DFT results

C12H23NO4 (space group Cc, #9) by r2SCAN+rVV10 → atomic volume 8 Å³ per atom
Sr2Pd4GaSi3 (space group P-4m2, #115) by r2SCAN → atomic volume 19 Å³ per atom
Ba2Zn5In (space group Cmcm, #63) by r2SCAN → atomic volume 25 Å³ per atom
In3PuS6 (space group P2_1/m, #11) by r2SCAN → atomic volume 22 Å³ per atom
Sr2Ga2F10·H2O (space group Cmce, #64) by r2SCAN → atomic volume 12 Å³ per atom; vs measured: volume = 12.03 Å³/atom (295 K, diffraction)
Cs2CeIn2As4 (space group C2/m, #12) by r2SCAN+rVV10 → atomic volume 32 Å³ per atom
Y6SnTe5 (space group C2/m, #12) by r2SCAN+rVV10 → atomic volume 29 Å³ per atom
CaNiO(AsO4) (space group P2_12_12_1, #19) by r2SCAN+U → atomic volume 12 Å³ per atom
Li2BaI4 (space group I-42d) by r2SCAN+rVV10 → atomic volume 38 Å³ per atom
χ-phase Ti5Re24 by r2SCAN → atomic volume 15 Å³ per atom; vs measured: volume = 15.28 Å³/atom (diffraction)
BiTiS2 (space group P3m1) by r2SCAN+rVV10 → atomic volume 21 Å³ per atom
MnIr6Al5 (space group Cmmm, #65) by r2SCAN → atomic volume 14 Å³ per atom
LiLaHf2N4 (space group Cmcm, #63) by r2SCAN → atomic volume 12 Å³ per atom
In4SnGeS8 (space group R3m, #160) by r2SCAN+rVV10 → atomic volume 24 Å³ per atom
PrTl3 (space group Pm-3m) by r2SCAN → atomic volume 28 Å³ per atom; vs measured: volume = 26.83 Å³/atom (diffraction)
Pa3O8 (space group P-62m, #189) by r2SCAN → atomic volume 16 Å³ per atom